CaZrSeO₆ [P312, No. 149], biaxially strained by -1.6% in the (11-20) plane; GGA-PBEsol; computed band gap 1.99 eV
ScGa2AlN4 [Pm], at 4 GPa; DFT-LDA; computed band gap 2.96 eV
CoPt₁₂Rh₃ [P4/mmm, No. 123]; r²SCAN; computed band gap 0.00 eV
InGa5B2P8 [R3m]; SCAN+rVV10; computed band gap 0.30 eV
MgCd5ZnTe7 [R3m]; HSE; computed band gap 1.65 eV
TiVCSi [P-3m1, No. 164], uniaxial [0001] strain of -0.8%; HSE; computed band gap 0.00 eV
W₂Nb₂C₃ [C2/m, No. 12]; DFT-LDA; computed band gap 0.00 eV
Cs₂Sn₂O₅ [C2/m, No. 12]; GGA-PBEsol; computed band gap 1.46 eV
Cu₂ZnPbS₄ [Ama2, No. 40], fixed Cu₂ZnGeS₄ cell; SCAN+rVV10; computed band gap 0.00 eV
Nb₂Ti₃Mo₄ [P-3m1, No. 164]; HSE; computed band gap 0.00 eV
Föppl-structure LiO, uniaxial [1-100] strain of +1.5%; DD-r2SCANH; computed band gap 6.62 eV; vs lab value: unstrained LiO (P63/mmc): optical gap 3.0 eV (powder, 295 K, UV/Vis diffuse reflectance)
InAl₂GaP₃Sb [Imm2, No. 44]; HSE; computed band gap 1.23 eV
Rb₃KCu₂Sb₂ [Pm, No. 6], uniaxial [100] strain of -3.6%; HSE; computed band gap 1.76 eV
WAl₃ [I4/mmm, No. 139]; HSEsol; computed band gap 0.00 eV
CsCrS₂O₈ [P-3, No. 147]; WC; computed band gap 2.07 eV
Pb₂CdS₂Se [Immm, No. 71]; RS-DDH; computed band gap 0.81 eV